Simulation summary

DFT-r2SCAN predicts that ordered Sn0.75Ge0.25O2 (Pmmm) has an a-axis length of 3.133 Å, a lattice parameter b of 6.596 Å, a c-axis lattice parameter of 6.663 Å, a mass density of 6.715 g cm⁻³, a mean nearest-neighbour (NN) spacing of 1.991 Å and a minimum distance from O to its nearest neighbors of 1.930 Å.
DFT-PBEsol gives Fe5Co3PtNi (P4mm) an a-axis length of 2.688 Å, a c-axis lattice parameter of 15.86 Å, a mass density of 10.29 g cm⁻³ and a mean nearest-neighbour (NN) spacing of 2.442 Å.
DFT-r2SCAN predicts that Ba3BiO (Pm-3m) has an a-axis length of 5.443 Å, a mass density of 6.558 g cm⁻³, a mean nearest-neighbour (NN) spacing of 2.947 Å, a minimum distance from O to its nearest neighbors of 2.722 Å and a longest O–neighbour distance in the first coordination sphere of 2.722 Å.
DFT-r2SCAN gives Ti4AlN3 (P63/mmc) an a-axis length of 2.981 Å, a c-axis lattice parameter of 23.39 Å, a mass density of 4.805 g cm⁻³, a mean nearest-neighbour (NN) spacing of 2.179 Å, a minimum distance from Al to its nearest neighbors of 2.823 Å and a longest Al–neighbour distance in the first coordination sphere of 2.981 Å. In experiments on it, a = 2.99, c = 23.37 Å and the density is 4.6 g/cm³ (ceramic).
DFT-PBEsol predicts that La2TaNbO8 (C2) (ε_biax = -0.75% in the (100) plane) has an a-axis length of 7.184 Å, a lattice parameter b of 11.29 Å, a c-axis lattice parameter of 5.090 Å, a mass density of 7.030 g cm⁻³, a mean nearest-neighbour (NN) spacing of 1.976 Å and a minimum distance from O to its nearest neighbors of 1.853 Å.
DFT-PBEsol predicts that AgPbTeF (P4/nmm) has an a-axis length of 4.216 Å, a c-axis lattice parameter of 9.793 Å, a mass density of 8.809 g cm⁻³ and a mean nearest-neighbour (NN) spacing of 2.713 Å.
DFT-HSE06 predicts that NaLiBeGeSe4 (I-4) (+0.5% axial strain in the [001] direction) has an a-axis length of 6.203 Å, a c-axis lattice parameter of 9.624 Å, a mass density of 3.834 g cm⁻³, a mean nearest-neighbour (NN) spacing of 2.385 Å, a minimum distance from Se to its nearest neighbors of 2.249 Å and a longest Se–neighbour distance in the first coordination sphere of 2.827 Å.
DFT-r2SCAN gives Pt2Al (Pmma) (-2% biaxial strain in the (100) plane) an a-axis length of 16.71 Å, a lattice parameter b of 3.846 Å, a c-axis lattice parameter of 5.354 Å, a mass density of 16.11 g cm⁻³, a mean nearest-neighbour (NN) spacing of 2.578 Å and a minimum distance from Al to its nearest neighbors of 2.491 Å. In the lab, Pt2Al (Pmma) shows a = 16.297, b = 3.921, c = 5.439 Å (on the paper's own axes).
DFT-PBEsol gives RbBiS2 (R3m) an a-axis length of 4.101 Å, a c-axis lattice parameter of 23.17 Å, a mass density of 5.294 g cm⁻³ and a mean nearest-neighbour (NN) spacing of 2.946 Å.
DFT-r2SCAN predicts that ordered Sn1.25Si0.75Pb (P3m1) (ε_biax = +1.5% in the (11-20) plane) has an a-axis length of 4.548 Å, a c-axis lattice parameter of 22.88 Å, a mass density of 6.181 g cm⁻³, a mean nearest-neighbour (NN) spacing of 2.735 Å, a minimum distance from Pb to its nearest neighbors of 2.742 Å and a longest Pb–neighbour distance in the first coordination sphere of 3.051 Å.
DFT-r2SCAN gives Cd2Y3 (P4/mmm) (at 6 GPa) an a-axis length of 3.599 Å, a c-axis lattice parameter of 19.49 Å, a mass density of 6.469 g cm⁻³, a mean nearest-neighbour (NN) spacing of 3.172 Å and a mean distance d_avg of the 8 nearest atoms from the Cd site of 3.145 Å.
DFT-HSE06 gives AuCuO (P21/m) (+0.5% biaxial strain in the (100) plane) an a-axis length of 4.532 Å, a lattice parameter b of 6.448 Å, a c-axis lattice parameter of 6.333 Å, a mass density of 9.934 g cm⁻³, a mean nearest-neighbour (NN) spacing of 1.928 Å and a minimum distance from O to its nearest neighbors of 1.862 Å.